First-principles data

Formula  Symmetry  System  Method  Remark  Result  lab value
C5H13N3O3  P-1  -  r2SCAN+rVV10  -  V/N 9 Å^3/atom  volume = 9.02 Å³/atom (120 K, diffraction)
SrS3 (strontium trisulfide)  Aea2, orthorhombic  -2.4% biaxial strain in the (001) plane  DFT (LDA)  -  V/N 23 Å^3/atom  -
BaLuTe2Cl  P4/mmm, tetragonal  -  DFT (PBEsol)  -  formation enthalpy -1.7 eV atom⁻¹  -
Sc2SeTe2  R-3m, rhombohedral  -  hybrid DFT (HSE06)  -  calculated E_g 0.9 eV  -
SrTaBr7 (strontium tantalum bromide)  P21/m, monoclinic  -  DFT (LDA)  doubtful: it includes the strain energy of another functional's geometry  formation enthalpy -1.6 eV atom⁻¹  -
Ag2F3 (silver fluoride)  R-3c, rhombohedral  started as R-3  AM05  -  density of states within about 0.2 eV of the Fermi energy 0.432 states/eV per atom; total-energy difference E − E_R-3c 0.00 meV/atom  -
SiC  P-4m2  -1% biaxial strain in the (001) plane  hybrid DFT (HSE06)  -  calculated E_g 0.0 eV  unstrained SiC (phase not stated): band gap = 2.3 eV (298 K, one of two polymorphs)
Ca-La-Ni-Pb compound CaLaNi2Pb2  P-3m1, trigonal  -  DFT (r2SCAN)  -  formation enthalpy -0.4 eV atom⁻¹  -
NpCuPO  P4/nmm  +2.4% uniaxial strain along [001], other dimensions held  DFT (PBEsol)  -  net magnetic moment μ 0.8 μ_B/atom  -
Mn2GeBr6  P-31m  P-31m order with 33% unlike pairs  revM06  -  maximum atom-resolved spin moment 4.618 μ_B  -
TiMo3Se5Te3  Cm, monoclinic  +2.25% biaxial strain in the (100) plane, other dimensions held  OFR2  -  calculated E_g 0.0 eV  -
KBiSSe  Cm  -  r2SCAN-L  doubtful: it includes the strain energy of another functional's geometry  formation enthalpy -0.9 eV atom⁻¹  -
HfSn2SSe5  P3m1, trigonal  +0.75% uniaxial strain along [1-100]  PET-OMat-S+D3(BJ) (machine-learned potential)  -  V/N 25 Å^3/atom  -
C11H7N  P21, monoclinic  +1.5% biaxial strain in the (001) plane  r2SCAN50  -  calculated minimum direct band gap 5.823 eV  -
beta-gallium nitride  -  -2.4% uniaxial strain along [110]  GFN1-xTB (tight binding)  -  V/N 13 Å^3/atom  unstrained GaN (P63mc): volume = 11.52 Å³/atom (diffraction)
alpha-nickel molybdate  -  +0.8% biaxial strain in the (100) plane  hybrid DFT (HSE06)  -  V/N 12 Å^3/atom  -